First-principles data

1. LiAgBi2I8 (space group C2/m): PET-MAD-S 1.6+D3(BJ) (machine-learned potential) bulk modulus K 15 GPa
2. (010) SnGeTe2 surface (space group Cm), 4.3 Å film: PBEsol surface energy per unit area 0.27 J/m2
3. CdTiPAs (space group R3m): PBE second-order elastic constant C13 42.15 GPa, second-order elastic constant C33 66.35 GPa, second-order elastic constant C44 8.78 GPa
4. Pt2Mo-type VNi2 (space group Immm), (001) surface, 3.8 Å film: PBEsol mean nearest-neighbour distance 2.502 Å, distance between the top and bottom atomic planes of the slab 2.533 Å, smallest interatomic separation 2.502 Å
5. (100) Cu2GaBSe4 surface (space group I-4), 10.7 Å film: LDA computed Eg 0.22 eV
6. ScGaO3 (scandium gallium oxide) (space group C2/m), (001) surface, 17.6 Å film: PBE computed Eg 2.48 eV
7. RbKBa6 intermetallic (space group P-6m2), neutral barium vacancy (site 2 of 2), 24-atom cell, from the pure elements: r²SCAN E_f 0.79 eV
8. CaMgSi (calcium magnesium silicide) (space group Pnma): HSE06 computed Eg^dir 0.281 eV [measured: band gap 0.26 eV (photoemission)]
9. TaNbP2 (tantalum niobium phosphide) (space group Pc), (010) surface, 4.7 Å film: PBEsol work function Φ 4.66 eV
10. BaSrMn2O6 (barium strontium manganese oxide) (space group P-6m2): PBEsol (remark: not the ground state; doubtful: the cell and its end members may not have kept one structure) energy of mixing ΔE_mix (reference states: BaMnO3 and SrMnO3, both in space group P63/mmc) 11.01 meV atom⁻¹
11. Ge2SSe (space group P21/m), sheet, 2 layers: HSE06@PBE computed Eg 1.75 eV [measured: bulk Ge2SSe (alloy, Pnma): band gap 1.28 eV (optical absorption)]
12. WMoTe2Se2, sheet: rev-vdW-DF2 (remark: doubtful: it includes the strain energy of another functional's geometry) enthalpy of mixing from the two-dimensional end members WMoSe4 and WMoTe4 of the same structure type 8.295 meV atom⁻¹
13. (001) B20 PtAl surface (space group P213), 12.2 Å film: PBEsol surface energy per unit area 1.66 J/m2
14. LaNiGa2 intermetallic (space group Cmmm), (100) surface, 10.7 Å film: r²SCAN work function Φ 3.85 eV
15. SnGeSb2Te5 (space group Cm): PBEsol (remark: without LO-TO splitting) highest optical phonon frequency at Γ 147 cm⁻¹
16. Mo3ReS8 (molybdenum rhenium sulfide) (space group Pmm2), selenium-on-sulfur substitution (site 1 of 4), 1 in 16: GFN1-xTB (tight binding) (remark: doubtful: it relaxed to a cell whose proportions differ from the given one's by over 8%) average DOS within approximately ±0.4 eV of the Fermi level 0.240 states/eV per atom